GGA-PBEsol run on MoVP2 (space group Pmc2_1), 2 + 2 superlattice finished: room-temperature resistivity = 18.5 μΩ cm
r²SCAN run on SiS2 (space group P3_221), at 4.5 GPa (remark: without LO-TO splitting) finished: maximum zone-center phonon frequency (no LO-TO splitting) = 568 cm-1 [experiment: SiS2 (bulk chain structure of edge-sharing tetrahedra, Ibam) at ambient pressure: highest zone-centre phonon = 630 cm⁻¹ (Raman)]
HSE06 run on Ir5Co (space group P4/mmm) (remark: without LO-TO splitting) finished: maximum zone-center phonon frequency (no LO-TO splitting) = 246 cm-1
r²SCAN+rVV10 run on TlTeH (space group P-1) (remark: doubtful: it relaxed to a cell whose proportions differ from the given one's by over 8%) finished: calculated lowest direct band-gap energy E_dir = 0.776 eV
PET-OMat-S (machine-learned potential) run on RbGeAs (space group P3m1) finished: min. optical phonon freq. at Γ (imag. as negative) = 65.51 cm-1
GGA-PBEsol run on Bi2Lu5LaO6 (space group Cm) finished: average volume per atom = 18.1 Å³ per atom
optB88-vdW run on Ir2VTaO8 (space group Immm), +1% biaxial strain in the (001) plane finished: electronic density of states near the Fermi level (within about 0.4 eV) = 0.403 states/eV per atom, spin polarization around the Fermi energy = 29.82 %, highest spin magnetic moment among all atomic sites = 1.112 Bohr magnetons
LDA run on PdNaCsH2 (space group I4mm), +1.5% biaxial strain in the (001) plane finished: average volume per atom = 20.6 Å³ per atom
r²SCAN run on WCs2OCl5 (space group I4mm) finished: formation energy per atom = -1.85 eV atom⁻¹
GGA-PBEsol run on CrAlH6 (space group R-3) finished: formation energy per atom = 0.13 eV atom⁻¹
ωB97X run on ZrHfGe2O8 (space group I-4m2), -1.5% biaxial strain in the (100) plane finished: calculated bandgap = 11.76 eV
HSE06 run on Pt8IrCo (space group P4/m) (remark: doubtful) finished: ω_max(Γ) of the simulation cell = 199.0 cm-1
PET-MAD-S 1.6+D3(BJ) (machine-learned potential) run on Sr4SSe3 (space group Pmmm) finished: min. optical phonon freq. at Γ (imag. as negative) = 71.38 cm-1, orientation-averaged phonon thermal conductivity at 300 K = 9.371 W m-1 K-1, isotopically pure lattice thermal conductivity κ_pure at 300 K, averaged over x, y and z = 9.618 W m-1 K-1
PET-OMat-S+D3(BJ) (machine-learned potential) run on Cu2BeBr4 (space group I-42m) finished: C44 = 19.61 GPa, ω_max(Γ) of the simulation cell = 481.4 cm-1, Voigt-Reuss-Hill Poisson ratio ν_VRH = 0.329, polycrystalline longitudinal sound velocity = 3.195 km s⁻¹, transverse elastic wave velocity in the polycrystal = 1.613 km s⁻¹, Debye temperature derived from elastic moduli = 189.8 K
SCAN run on ZrTiCo2Si2 (space group Imma) (remark: doubtful: it includes the strain energy of another functional's geometry) finished: ΔH_mix relative to ZrCoSi (P4/nmm) and TiCoSi (P4/nmm) = 23.91 meV/atom
GGA-PBEsol run on Ga2Mg4AsPN8 (space group Pm) finished: formation energy per atom = -0.72 eV atom⁻¹
r²SCAN run on TaNi2Cu (space group I4/mmm) finished: electronic density of states near the Fermi level (within about 0.2 eV) = 0.783 states/eV per atom, mean magnitude of the group velocity on the Fermi surface = 1.729 10⁵ m/s, free-carrier plasma energy averaged over all directions = 2.563 eV, Drude ħω_p (ab-plane component) = 2.720 eV, c-axis unscreened plasma energy = 2.218 eV, directionally averaged resistivity–mean free path product = 22.59 10⁻¹⁶ Ω m²
CHGNet 0.3.0 (machine-learned potential) run on Ga5N3As2 (space group R3m), -2% biaxial strain in the (10-10) plane finished: E(ε) − E(0) = 3.946 meV/atom, direction-averaged in-plane stress σ_ip (positive for tension) = -1.878 GPa
PET-OMat-S (machine-learned potential) run on InIrZrMg (space group F-43m), -1.5% biaxial strain in the (001) plane (remark: without LO-TO splitting) finished: maximum zone-center phonon frequency (no LO-TO splitting) = 288 cm-1
SCAN+rVV10 run on MnCaSe2O8 (space group C2/m), on the lattice of CaMnS2O8 finished: net magnetic moment μ = 0.42 Bohr magnetons per atom
GGA-PBEsol run on Pd2P4S11O (space group P2) finished: compression modulus = 22 GPa
HSE06+D3(BJ) run on H3F2 (space group P1) (remark: without LO-TO splitting) finished: maximum zone-center phonon frequency (no LO-TO splitting) = 4367 cm-1
r²SCAN+SOC run on TiN (space group Pm-3m) finished: net magnetic moment μ = 0.15 Bohr magnetons per atom
HSE06 run on CrZnF6 (space group R-3), +1.2% uniaxial strain along [0001] finished: average Poisson strain = -0.588 %